Computed values

Formula; Symmetry; System; experiment; Method; Remark; Result
W2MoS6; -; two-dimensional (2D) nanosheet; -; r²SCAN; -; electron affinity (EA) 4.19 eV
monoclinic cobalt monogermanide; -; (100)-oriented surface, d_slab = 17.1 Å; -; DFT-LDA; -; work function φ 4.35 eV
monoclinic Al4AsPSb2; Pm, #6; -; -; GGA-PBEsol; -; formation energy referenced to the R3m phases of Al2AsSb and Al2PSb 1.344 meV atom⁻¹
monoclinic SnSiGe2S4Se4; Pm, #6; neutral point defect V(S) (next to 2 Ge and 1 Sn), 24-atom supercell; -; r2SCAN+D3(BJ); -; "average outward relaxation of the first-neighbor shell around the defect 0.138 Å; maximum change in position of a host atom 0.801 Å"
tetragonal FeRu; P4/mmm, #123; (110)-oriented surface, d_slab = 5.4 Å; -; GGA-PBEsol; doubtful; "mean nearest-neighbour distance 2.469 Å; vertical distance between the film's topmost and bottommost nuclei 3.630 Å; shortest interatomic contact 2.427 Å"
triclinic W2Se3Te; P-1, #2; neutral point defect V(Te), 24-atom supercell, referenced to the pure elements; -; PET-OMAD-S (machine-learned potential); doubtful: it includes the strain energy of another functional's geometry; formation energy E_f 2.53 eV
LiCd; R-3m; (10-10) surface, 4.3 Å film; -; GGA-PBEsol; -; "mean nearest-neighbour distance 2.862 Å; vertical distance between the film's topmost and bottommost nuclei 2.859 Å; shortest interatomic contact 2.752 Å"
orthorhombic WMo3S8; Pmm2, #25; neutral point defect W(i), 24-atom supercell; -; GGA-PBE; -; calculated energy gap between occupied and unoccupied states 0.000 eV
GaAl3N4; P3m1; Fe substituting for Ga, 1 in 4; Al0.75Ga0.25N (alloy, wurtzite, P63mc): band gap 5.25 eV (film, 300 K, deep-UV photoluminescence); HSE03; -; "calculated largest spacing between adjacent energy levels near the Fermi level 2.851 eV; calculated energy gap between occupied and unoccupied states 2.851 eV; total spin moment m_s of the cell 5 Bohr magnetons; maximum spin magnetic moment on a single atom 4.004 Bohr magnetons"
fcc nickel; -; -; saturation moment per atom 0.604 μB (fcc, 0 K); r²SCAN; -; magnetic moment 0.72 μ_B/atom
Sb2STe2; R3m; Br substituting for S, 1 in 7; -; PBE+D3; doubtful: it includes the strain energy of another functional's geometry; substitution energy E_sub -0.26 eV
Hf4S3Te5; -; two-dimensional (2D) nanosheet; -; DFT-LDA; doubtful; work function φ 5.11 eV
orthorhombic SnGeSSe; Pmc2_1, #26; two-dimensional (2D) nanosheet, 1 layer thick; -; GGA-PBE; -; m_e* 0.54 m₀
hexagonal Ni2AsSb; P-6m2, #187; (11-20)-oriented surface, d_slab = 7.5 Å; -; MACE-MPA-0 (machine-learned potential); -; E_surf 0.87 J/m2
hexagonal CsRbMg2Cl6; P-6m2, #187; -; -; GGA-PBE; -; volume per atom 29.2 Å^3/atom
tetragonal FeGa3 (iron trigallide); P4_2/mnm, #136; (001)-oriented surface, d_slab = 9.7 Å; -; PET-OMat-S (machine-learned potential); -; E_surf 1.51 J/m2
orthorhombic perovskite strontium zirconate; Pnma, #62; (100)-oriented surface, d_slab = 11.8 Å; -; GGA-PBEsol; doubtful: it includes the strain energy of another functional's geometry; E_surf 1.23 J/m2
orthorhombic Tl2BiAsCl8; Immm, #71; -; -; DFT-LDA; -; m_h* (harmonic average over directions) 0.491 m₀
GeSe (germanium selenide); -; point defect Al(Ge) in a sheet, 12.5% Al doping; -; GGA-PBEsol; -; work function φ 3.56 eV
monoclinic Ti3Pt2Pd3Si8; Pm, #6; neutral point defect V(Pt) (11-fold site), 32-atom supercell; -; optB86b-vdW; -; mean density of states in a window of roughly ±0.4 eV centred on E_F 0.513 states/eV per atom
TiGeO4; P-421m; (001) surface, 5.9 Å film; -; GGA-PBEsol; -; "mean nearest-neighbour distance 1.791 Å; vertical distance between the film's topmost and bottommost nuclei 5.311 Å; shortest interatomic contact 1.775 Å"
orthorhombic LiCl (lithium chloride); Immm, #71; -2% biaxial strain in the (110) plane; unstrained LiCl (Fm-3m): band gap 9.4 eV; PBEsol+D3(BJ); -; "calculated largest spacing between adjacent energy levels near the Fermi level 6.390 eV; calculated energy gap between occupied and unoccupied states 6.390 eV"
rhombohedral Hf2W2C3; R-3m, #166; neutral point defect C(Hf), 28-atom supercell, referenced to the pure elements; -; SevenNet-0 (machine-learned potential); -; formation energy E_f 2.99 eV
Ag; Fm-3m; (111) surface, 7.2 Å film; -; DFT-LDA; doubtful: the differences between the cells may be largely numerical noise or rounding; mean density of states in a window of roughly ±0.2 eV centred on E_F 0.310 states/eV per atom